Simulation summary

- Ba₂Cu₃O₄Cl₂ (I4/mmm): RPBE mean atomic volume 21 Å³ per atom [measured: volume = 19.10 Å³/atom (diffraction)]
- chiolite (Na₅Al₃F₁₄): PET-OMATPES (a learned potential that was trained on r2SCAN), at its own relaxed structure and not DFT's mean atomic volume 11 Å³ per atom [measured: volume = 11.63 Å³/atom (diffraction)]
- Na₂W₂O₇ (Cmce): DFT-r2SCAN mean atomic volume 14 Å³ per atom [measured: volume = 14.36 Å³/atom (diffraction)]
- RbY(TeO3)2 (Pnma): vdW-DF2 mean atomic volume 19 Å³ per atom [measured: volume = 17.90 Å³/atom (298 K, diffraction)]
- K₂PdSe₁₀ (Pbam): B3LYP (remark: it relaxed far from the starting structure) mean atomic volume 36 Å³ per atom
- fluorite-type SrCl₂ (Fm-3m): AM05 mean atomic volume 28 Å³ per atom [measured: volume = 28.23 Å³/atom (diffraction)]
- Mn₄Nb₂O₉ (P-3c1): PBE0 mean atomic volume 12 Å³ per atom [measured: volume = 11.74 Å³/atom (diffraction)]
- V₂C (Pbcn): revPBE mean atomic volume 11 Å³ per atom [measured: volume = 10.99 Å³/atom (diffraction)]
- LiAlSi2O6 (C2/c): PBE0 mean atomic volume 10 Å³ per atom [measured: volume = 9.76 Å³/atom (298 K, diffraction)]
- YbB₆ (Pm-3m): DFT-PBEsol mean atomic volume 10 Å³ per atom
- YAg (Pm-3m): RPBE mean atomic volume 25 Å³ per atom [measured: volume = 23.70 Å³/atom (diffraction)]
- CdSiP₂ (I-42d): PBE+D3 mean atomic volume 21 Å³ per atom
- γ′-Ni₃Al: DFT-PBEsol mean atomic volume 11 Å³ per atom
- YB₄ (P4/mbm): B3LYP mean atomic volume 10 Å³ per atom [measured: volume = 10.16 Å³/atom (diffraction)]
- B1 PbS: r2SCANh mean atomic volume 27 Å³ per atom [measured: volume = 25.86 Å³/atom (120 K, diffraction)]
- Tl₆SI₄ (P4/mnc): r2SCAN+D3 mean atomic volume 37 Å³ per atom [measured: volume = 36.69 Å³/atom (293 K, diffraction)]
- L12 LuPt₃: optB86b-vdW mean atomic volume 17 Å³ per atom [measured: volume = 16.33 Å³/atom (diffraction)]
- α-quartz GeO2 (P3121): vdW-DF-cx mean atomic volume 13 Å³ per atom [measured: volume = 13.54 Å³/atom (298 K, diffraction)]
- α-VIr (Cmmm): DFT-r2SCAN mean atomic volume 14 Å³ per atom [measured: volume = 13.67 Å³/atom (diffraction)]
- CeSi (Pnma): optB88-vdW mean atomic volume 24 Å³ per atom [measured: volume = 24.42 Å³/atom (diffraction)]
- Hf5Sn3 (P63/mcm): HSE06+D3 mean atomic volume 21 Å³ per atom [measured: volume = 21.79 Å³/atom (diffraction)]
- MgBr₂ (P-3m1): PBE0 mean atomic volume 31 Å³ per atom
- orthorhombic perovskite NaMnF₃: BLYP mean atomic volume 13 Å³ per atom [measured: volume = 12.76 Å³/atom (diffraction)]
- Sr2ZnSn2OS6 (P-421m): DFT-HSE06 mean atomic volume 25 Å³ per atom
- CaBi₂ (Cmcm): optB88-vdW mean atomic volume 31 Å³ per atom [measured: volume = 30.82 Å³/atom (diffraction)]
- t-Te: SCAN mean atomic volume 34 Å³ per atom [measured: volume = 33.77 Å³/atom (diffraction)]
- Gd2CuO4 (I4/mmm): PBE0 mean atomic volume 13 Å³ per atom [measured: volume = 12.85 Å³/atom (diffraction)]
- Rb2CuCl4 (Cmce): AM05 mean atomic volume 29 Å³ per atom [measured: volume = 28.70 Å³/atom (diffraction)]
- MnWO4 (P2/c): optB88-vdW mean atomic volume 11 Å³ per atom [measured: volume = 11.53 Å³/atom (diffraction)]
- orthorhombic LiInS₂: optB88-vdW mean atomic volume 23 Å³ per atom [measured: volume = 22.43 Å³/atom (diffraction)]
- InTe (Fm-3m): r2SCAN+D3 mean atomic volume 30 Å³ per atom [measured: volume = 29.22 Å³/atom (diffraction)]
- orthorhombic La₄Ni₃O₁₀ (Cmce): PBE0 mean atomic volume 12 Å³ per atom [measured: volume = 12.16 Å³/atom (diffraction)]